compound & symmetry & system & theory & remark & result & experiment \\
\hline
cubic BaF2 & Fm-3m & at 2.5 GPa & DFT-PBE & - & cell volume per atom 20 Å^3/atom & BaF2 (Fm-3m) at ambient pressure: volume = 19.86 Å³/atom (diffraction) \\
NaCl-type IRb & - & - & DFT (LDA) & - & cell volume per atom 45 Å^3/atom & volume = 49.47 Å³/atom (diffraction) \\
C₂NbTa & P-6m2 & - & SevenNet-l3i5 (machine-learned potential) & - & cell volume per atom 12 Å^3/atom & - \\
PdSiTi & F-43m & at the lattice parameters of HfPdSi & GW (G₀W₀@PBEsol) & - & calculated smallest direct gap 1.690 eV & - \\
CuZr & P4/nmm & - & DFT-PBEsol & - & in-plane ρλ product 9.301 10⁻¹⁶ Ω m²; c-axis resistivity–mean free path product 13.18 10⁻¹⁶ Ω m² & - \\
rocksalt MgSe & - & - & DFT-PBEsol & - & bulk elastic modulus 66 GPa & bulk modulus = 62.8 GPa (powder, energy-dispersive X-ray diffraction under pressure) \\
Au₂S & Pn-3m & - & DFT-PBEsol & - & G_Hill 3.24 GPa; E_Hill 9.58 GPa; c11 85.13 GPa; c12 79.83 GPa; c44 3.70 GPa & - \\
Li₃Sb & Fm-3m & - & HSE06@PBE & - & calculated bandgap energy 1.2 eV & band gap = 1.25 eV (β) \\
V & Im-3m & +1% biaxial strain in the (001) plane & PET-MAD-S 1.6 (machine-learned potential) & - & cell volume per atom 14 Å^3/atom & unstrained V (Im-3m): volume = 13.73 Å³/atom (diffraction) \\
zincblende AsB & - & - & DFT-PBEsol & - & isotropic average of the lattice thermal conductivity tensor at 300 K 1203 W/(m K); direction-averaged lattice contribution to the thermal conductivity at 300 K with every element isotopically pure 1378 W/(m K) & thermal conductivity = 1500 W/(m K) (295 K, nanosecond TDTR) \\
GaGeLi & F-43m & at the lattice parameters of LiAlGe & DFT-PBEsol & - & average nearest-neighbor distance 2.579 angstrom; Ga-site bond length averaged over the 4 nearest neighbours 2.579 angstrom & - \\
AlIn₂N₃ & P-3m1 & - & DFT-PBEsol & without LO-TO splitting & ω_max(Γ) 604 cm^-1 & - \\